[HSE06 hybrid DFT] ScAlN2 (space group P4/mmm, no. 123), +2.4% biaxial strain in the (001) plane, other dimensions held: calculated smallest valence-to-conduction band gap at the same k-point = 1.920 eV, strain-induced change in total energy = 18.21 meV/atom, average in-plane normal stress (+ tensile, − compressive) = 11.64 GPa
[r2SCAN meta-GGA] Sr2CuInO3Se (space group P4/nmm, no. 129), on the lattice of Sr2CuInO3S: calculated smallest valence-to-conduction band gap at the same k-point = 1.208 eV; vs experiment: unstrained Sr2CuInO3Se (P4/nmm): band gap = 1.88 eV (powder, diffuse reflectance)